Simulation summary

Calculations on tetragonal Rb₂SeCl₄IBr in I4mm with r²SCAN yield a calculated E_gap of 1.95 eV.

With HISS, we obtain for cubic IrGe in P2₁3 a calculated E_gap of 0.00 eV. As measured, IrGe (phase not stated) has a band gap of 0 eV (a metal, no gap).

With HSE, we obtain for hexagonal cobalt monogermanide (CoGe) in P6/mmm a calculated E_gap of 0.00 eV. In experiments on CoGe (P213), the band gap is 0 eV (metallic, no gap).

With rev-vdW-DF2, we obtain for tetragonal Ti₃Ru₂Cu in P4/mmm a calculated E_gap of 0.00 eV.

Calculations on trigonal Au₂PdInSb in P3m1 with GGA-PBEsol yield a calculated E_gap of 0.00 eV.

With DD-RSH-CAM, we obtain for NaAgCdGeSe4 in I-4 a calculated E_gap of 2.29 eV.

Calculations on tetragonal K₂BaTa₂O₇ in I4/mmm with HSE yield a calculated E_gap of 3.60 eV.

Calculations on tetragonal Nb₂S in P4/nmm with HSE06+D3(BJ) yield a calculated E_gap of 0.00 eV.

With HSE, we obtain for In7Pb2 in P-31m a calculated E_gap of 0.00 eV.

Calculations on trigonal MgCdSnS₃ in P3m1 with HSE yield a calculated E_gap of 1.23 eV.

With PBEsol0, we obtain for rutile HfO2 in P42/mnm a calculated E_gap of 6.39 eV. Measurements on HfO2 (amorphous) find a band gap of 5.7 eV (electron energy loss spectroscopy).

With HSE, we obtain for delafossite copper gallium oxide a calculated E_gap of 2.41 eV. In the lab, CuGaO2 (R-3m) shows a band gap of 2.55 eV (powder, optical absorption).